When PtS2Se4Ti2 (P3m1, no. 156) is calculated with r²SCAN+rVV10, the bulk modulus is 40 GPa.

When Nb4CP2N (P-3m1) is calculated with PBEsol, the bulk modulus is 241 GPa.

We ran PBEsol on AuGaLiY (F-43m, no. 216) and found that its bulk modulus is 88 GPa.

We ran PET-MAD-S 1.6 (machine-learned potential) on Ca4O3Te (Pm-3m, no. 221) and found that its bulk modulus is 68 GPa.

When Al9Ta2Ti (Fmmm, no. 69) is calculated with PBEsol, the bulk modulus is 130 GPa.

When BCd2Cl2O3Rb (R32, no. 155) is calculated with SevenNet-l3i5 (machine-learned potential), the bulk modulus is 20 GPa.

We ran PBEsol on SnPtS3Se (C2/m) and found that its bulk modulus is 43 GPa.

When GeLaZn3 (I4mm, no. 107) is calculated with PBEsol, the bulk modulus is 84 GPa.

When WC-type zirconium monotelluride is calculated with r2SCAN, the bulk modulus is 100 GPa.

When WC-type molybdenum monophosphide is calculated with r2SCAN, the bulk modulus is 229 GPa. In the lab, it shows a bulk modulus of 213 GPa (WC-type hexagonal, powder, 300 K, high-pressure synchrotron XRD).

When B33 AlZr is calculated with r2SCAN, the bulk modulus is 114 GPa.

When HgP2 (P63/mmc, no. 194) is calculated with HSE06+D3(BJ), the bulk modulus is 37 GPa.

We ran vdW-DF3-opt2 on BiGaK2O4 (P2/m, no. 10) and found that its bulk modulus is 89 GPa.

We ran PBEsol on W2IrNi (P4/mmm) and found that its bulk modulus is 319 GPa.

When Li2MgSe4Ti (I-4, no. 82) is calculated with PET-MAD-S 1.6 (machine-learned potential), the bulk modulus is 33 GPa.

When Rh2ZnAl (P4/mmm) is calculated with MACE-MPA-0 (machine-learned potential), the bulk modulus is 173 GPa.

We ran PBEsol on YO2 (C2/m) and found that its bulk modulus is 152 GPa.

We ran LDA on Cd2SeTe (P-4m2, no. 115) and found that its bulk modulus is 52 GPa.

When Pd2Ta3Zn (P4mm, no. 99) is calculated with PBEsol, the bulk modulus is 202 GPa.

We ran Stillinger-Weber (force field) on Cd6SSe3Te2 (C2, no. 5) and found that its bulk modulus is 50 GPa.

When Na2LiNbS4 (P-42m) is calculated with PBEsol, the bulk modulus is 10 GPa.

We ran MACE-MPA-0+D3(BJ) (machine-learned potential) on CdHg2S3 (Cmc21) and found that its bulk modulus is 55 GPa.

We ran PBEsol on AlGaInP3 (Cc, no. 9) and found that its bulk modulus is 79 GPa.

When BaLi4Sr (Immm, no. 71) is calculated with MACE-MPA-0 (machine-learned potential), the bulk modulus is 12 GPa.